Simulation summary

We ran PET-OMat-S (machine-learned potential) on rhombohedral H4MnAs3NS6 (space group R3, rhombohedral) ((0001) plane strained biaxially by +2.25%) and found that its volume is 19 Å³ per atom. In experiments on unstrained H4MnAs3NS6 (R3), the volume is 17.63 Å³/atom (93 K, diffraction).
When tetragonal MgZnHg2Te4 (space group I-42m, tetragonal) is calculated with optB88-vdW, the volume is 34 Å³ per atom.
We ran EAM (force field) on orthorhombic MoPtAu (space group Cmmm, orthorhombic) and found that its volume is 16 Å³ per atom.
We ran GFN1-xTB (tight binding) on trigonal CV2 (space group P-3m1, trigonal) and found that its volume is 11 Å³ per atom. In the lab, CV2 (Pbcn) shows a volume of 10.99 Å³/atom (diffraction).
We ran PBEsol+D3 on rhombohedral CdGeO3 (space group R-3c, rhombohedral) and found that its volume is 10 Å³ per atom. Experiment gives CdGeO3 (C2/c) a volume of 12.98 Å³/atom (diffraction).
We ran MACE-MPA-0 (machine-learned potential) on In3O (space group P6322) and found that its volume is 22 Å³ per atom.
We ran HSE06+D3 on C13H16Ru (space group P212121) (at 8 GPa) and found that its volume is 7 Å³ per atom. In experiments on C13H16Ru (P212121) at ambient pressure, the volume is 8.90 Å³/atom (150 K, diffraction).
We ran HSE12s+SOC on monoclinic Pt4AgPdSi2 (space group Cm, monoclinic) and found that its volume is 15 Å³ per atom.
When tetragonal La2Rh4PtBi3 (space group P-4m2, tetragonal) is calculated with DFT-PBEsol, the volume is 22 Å³ per atom.
We ran DFT-r2SCAN on tetragonal BaSrTi2O6 (space group P4/mmm, tetragonal) and found that its volume is 12 Å³ per atom.
When tetragonal Fe6InSb (space group P4/mmm, tetragonal) is calculated with DFT (LDA), the volume is 13 Å³ per atom.
We ran DFT-r2SCAN on triclinic CdHgZn2Te2Se2 (space group P1, triclinic) and found that its volume is 29 Å³ per atom.
We ran DFT-PBEsol on orthorhombic Ca3GdNP2 (space group Immm, orthorhombic) and found that its volume is 22 Å³ per atom.
We ran DFT (LDA) on cubic AuAsF6 (space group Fm-3m, cubic) and found that its volume is 17 Å³ per atom.
We ran r2SCAN+D3(BJ)+SOC on Au4CuBi4 (space group I-42m) (at 4 GPa) and found that its volume is 23 Å³ per atom.
We ran DFT-r2SCAN on beta-BeO (uniaxial [100] strain of -3%) and found that its volume is 7 Å³ per atom. Experiment gives unstrained BeO (P42/mnm) a volume of 6.97 Å³/atom (diffraction).
When monoclinic Si7C (space group Pm, monoclinic) ((100) plane strained biaxially by +3%) is calculated with DFT-PBEsol, the volume is 18 Å³ per atom.
We ran PET-OMat-S (machine-learned potential) on rhombohedral Hf5Cr2N3 (space group R-3m, rhombohedral) and found that its volume is 15 Å³ per atom.
When monoclinic ordered Cs0.5K0.5O (space group C2/c, monoclinic) is calculated with DFT-r2SCAN, the volume is 23 Å³ per atom.
When Pd2CuSb (space group Immm) is calculated with PET-OMat-S (machine-learned potential) (remark: doubtful), the volume is 16 Å³ per atom.
We ran CHGNet 0.3.0 (machine-learned potential) on Gd3SbO3 (space group C2/m) (remark: not the ground state) and found that its volume is 20 Å³ per atom. Experiment gives it a volume of 19.30 Å³/atom (293 K, diffraction).
We ran DFT-HSE06 on triclinic Ga3AlP2SbAs (space group P1, triclinic) and found that its volume is 23 Å³ per atom.
We ran DFT-PBEsol on cubic Ti6NiPt (space group Pm-3, cubic) and found that its volume is 15 Å³ per atom.
We ran PET-OMat-S (machine-learned potential) on GaAlB2As4 (space group Ima2) and found that its volume is 19 Å³ per atom.
When rhombohedral Y6UO12 (space group R-3, rhombohedral) is calculated with DFT-r2SCAN, the volume is 14 Å³ per atom.
We ran DFT-r2SCAN on rhombohedral MgVN2 (space group R-3m, rhombohedral) ((10-11)-layered antiferromagnetic order) and found that its volume is 9 Å³ per atom.
We ran DFT-r2SCAN on tetragonal VPt3Zn2 (space group P4/mmm, tetragonal) ((001) plane strained biaxially by +1.6%) and found that its volume is 14 Å³ per atom.
We ran DFT-PBEsol on ZnPbO3 (space group R32) (R32 order with 71% unlike pairs) and found that its volume is 12 Å³ per atom.
We ran PET-OMat-S (machine-learned potential) on trigonal CaMgCo2Si2 (space group P-3m1, trigonal) and found that its volume is 16 Å³ per atom.
When cubic SnTe2 (space group Pa-3, cubic) (initial space group Pbca) is calculated with r2SCAN+rVV10, the volume is 36 Å³ per atom.
We ran DFT-PBEsol on triclinic CdSnGe2P3As (space group P1, triclinic) and found that its volume is 22 Å³ per atom.
When monoclinic TaW2Ti4Nb2 (space group C2/m, monoclinic) is calculated with MACE-MPA-0 (machine-learned potential), the volume is 17 Å³ per atom.